{"compound": "La2Cu2Ag", "space_group": "P4/mbm", "method": "PBE+D3", "remark": "without LO-TO splitting", "top optical phonon [cm⁻¹]": 186}
{"compound": "trigonal Co11Pd3", "space_group": "P3m1", "method": "EAM (force field)", "bulk modulus [GPa]": 179}
{"compound": "Ni2In-type Mn2Sn", "space_group": "P63/mmc", "system": "uniaxial strain ε = -0.5% along [1-100]", "experiment": "unstrained Mn2Sn (P63/mmc): volume = 15.48 Å³/atom (diffraction)", "method": "PET-OMat-S (machine-learned potential)", "volume [Å³ per atom]": 16}
{"compound": "hexagonal MoSeTe", "space_group": "P-6m2", "method": "LDA", "elastic constant C13 [GPa]": 14.89, "elastic constant C33 [GPa]": 56.75, "elastic constant C44 [GPa]": 23.71, "Poisson's ratio (Hill average)": 0.196}
{"compound": "delafossite copper tantalum nitride", "space_group": "R-3m", "system": "+0.8% equibiaxial strain in (10-10)", "method": "r2SCAN", "strain normal to the (10-10) plane [%]": -0.464}
{"compound": "orthorhombic TbGdPt2Si4", "space_group": "Immm", "method": "PBE+U", "volume [Å³ per atom]": 18}
{"compound": "rhombohedral aluminum monophosphide", "space_group": "R-3m", "system": "lattice parameters set to GaP values", "method": "LDA", "hole mass (harmonic mean over directions) [m_e]": 0.234}
{"compound": "Bi2Sr2CaCu2O8", "space_group": "I4/mmm", "method": "optB88-vdW", "remark": "doubtful", "density of states within about 0.4 eV of the Fermi level [states/eV per atom]": 0.164}